1. niobium dioxyfluoride (NbO₂F) [R3m]: r2SCAN meta-GGA cell volume per atom 19 A^3/atom
2. BaRu₂O₅ [R3m]: r2SCAN meta-GGA cell volume per atom 13 A^3/atom
3. ScMn₃P₃ [P2₁/m]: r2SCAN+rVV10 cell volume per atom 15 A^3/atom
4. Fe₂(P₂O₇)Cl₂ [P3̄]: r2SCAN+U cell volume per atom 22 A^3/atom
5. Sc₂TiSnO₆ [P3̄c1]: r2SCAN+rVV10 cell volume per atom 14 A^3/atom
6. Zn₂MnSnO₆ [P3̄1c]: r2SCAN+U+rVV10 cell volume per atom 11 A^3/atom
7. Zn2AlO2(AsO4) [Aem2]: r2SCAN+rVV10 cell volume per atom 10 A^3/atom
8. AgGaNb2S5 [P3m1]: r2SCAN+rVV10 cell volume per atom 19 A^3/atom
9. Cu₅MnRh₆O₁₃ [P6̄m2]: r2SCAN+U cell volume per atom 12 A^3/atom
10. nickel aluminate (NiAl₂O₄) [P4₁22]: GGA-PBEsol cell volume per atom 9 A^3/atom
11. Pb₂HfTiO₆ [I4mm]: r2SCAN+rVV10 cell volume per atom 13 A^3/atom
12. NaSr₃RuO₆ [R3̄c]: r2SCAN meta-GGA cell volume per atom 14 A^3/atom; vs measured: volume = 13.94 Å³/atom (diffraction)
13. Ni18GaO38 [R-3]: r2SCAN meta-GGA cell volume per atom 10 A^3/atom
14. Ti2V3P5 [P63/mmc]: r2SCAN+rVV10 cell volume per atom 15 A^3/atom
15. Ba₂SmOsO₆ [Fm3̄m]: r2SCAN meta-GGA cell volume per atom 15 A^3/atom
16. Ruddlesden-Popper SrLa₂Al₂O₇: HSE06 hybrid DFT cell volume per atom 12 A^3/atom